Calculated properties

At the evGW@r²SCAN level, ordered YAl0.5In0.5Br4 in P-1, no. 2 (at the lattice parameters of Y2AlInI8) shows a calculated smallest valence-to-conduction band gap at the same k-point of 5.021 eV.
At the r²SCAN+rVV10 level, ordered CdGeAs0.5P1.5 in C2, no. 5 (+2% [100] uniaxial strain) shows a calculated smallest valence-to-conduction band gap at the same k-point of 0.955 eV.
At the HSE06 level, rhombohedral GeTe (under biaxial strain of -0.5% in the (0001) plane) shows a calculated smallest valence-to-conduction band gap at the same k-point of 1.093 eV.
According to rVV10, BiNbO4 in Cmc21, no. 36 has a calculated smallest valence-to-conduction band gap at the same k-point of 2.785 eV. Experiment gives BiNbO4 (P-1) a band gap of 3.36 eV (powder, diffuse reflectance).